{"formula": "delafossite silver aluminum oxide", "sg": "R3̄m, No. 166", "case": "Ga substituting for Ag (GaAg), 1 out of 7", "measured": "undoped AgAlO2 (3-layer polytype, R-3m): band gap 3.2 eV (powder, diffuse reflectance)", "xc": "HSE06", "calculated widest gap near the Fermi level [eV]": 1.859, "calculated gap between filled and empty levels [eV]": 1.859}
{"formula": "tetragonal As₄GeSnZn₂", "sg": "I4̄, No. 82", "case": "Si substituting for Sn (SiSn), 1 out of 5", "xc": "HSE06", "calculated widest gap near the Fermi level [eV]": 0.937, "calculated gap between filled and empty levels [eV]": 0.937}
{"formula": "stannite CCdTS", "measured": "band gap 1.4 eV (tetragonal)", "xc": "HSE06", "remark": "doubtful", "calculated widest gap near the Fermi level [eV]": 1.104}
{"formula": "HfZrTiS6", "sg": "P3m1", "xc": "r²SCAN0", "calculated widest gap near the Fermi level [eV]": 2.039, "calculated gap between filled and empty levels [eV]": 2.039}
{"formula": "monoclinic Ge₈SSe₃Te₄", "sg": "Pm, No. 6", "case": "neutral S antisite on the Ge site (SGe) (site 4 of 8), 32-atom simulation cell", "xc": "HSE06", "calculated widest gap near the Fermi level [eV]": 0.444, "calculated gap between filled and empty levels [eV]": 0.444}
{"formula": "α-PbO2-type titania", "case": "Ag substituting for Ti (AgTi), doped with 25% silver", "measured": "TiO2 (Pbcn): optical gap 3.18 eV (nanostructure, roughly, taken as an indirect gap, at an unstated temperature, by EELS and diffuse reflectance, on a nanocrystalline powder)", "xc": "DD-r²SCANH", "calculated widest gap near the Fermi level [eV]": 1.719, "calculated gap between filled and empty levels [eV]": 0.825, "net spin moment of the cell [μB]": 1, "largest spin moment on one atom [μB]": 0.365}
{"formula": "Rb2ScAgF6", "sg": "R-3", "case": "Cd substituting for Sc, 1 in 4", "xc": "r²SCANh", "calculated widest gap near the Fermi level [eV]": 3.729, "calculated gap between filled and empty levels [eV]": 0.000, "net spin moment of the cell [μB]": 1, "largest spin moment on one atom [μB]": 0.220}
{"formula": "InAl5P2As4", "sg": "P1", "case": "neutral As vacancy (site 3 of 4), 24-atom cell", "xc": "HSE06", "remark": "doubtful: the moment doesn't fit the electron count, so bands are partly filled on this k-mesh", "calculated widest gap near the Fermi level [eV]": 0.985, "calculated gap between filled and empty levels [eV]": 0.000, "net spin moment of the cell [μB]": 0.750, "largest spin moment on one atom [μB]": 0.088}
{"formula": "monoclinic AsS₂", "sg": "P2₁, No. 4", "case": "Pd substituting for S (PdS) (site 8 of 8), 1 out of 16", "xc": "r2SCAN", "calculated widest gap near the Fermi level [eV]": 1.142, "calculated gap between filled and empty levels [eV]": 1.142}
{"formula": "AuTlS2", "sg": "P4/mbm", "case": "Ni substituting for Au, 1 in 8", "xc": "HSE06", "calculated widest gap near the Fermi level [eV]": 0.361, "calculated gap between filled and empty levels [eV]": 0.000}
{"formula": "tetragonal Ge₂O₈TaY", "sg": "I4̄, No. 82", "case": "neutral Li in an interstitial position (Liᵢ), 24-atom simulation cell", "xc": "PBEsol", "calculated widest gap near the Fermi level [eV]": 3.256, "calculated gap between filled and empty levels [eV]": 0.000}
{"formula": "monoclinic BiSb₃Se₆", "sg": "P2₁/m, No. 11", "xc": "HSE06", "calculated widest gap near the Fermi level [eV]": 0.835, "calculated gap between filled and empty levels [eV]": 0.835}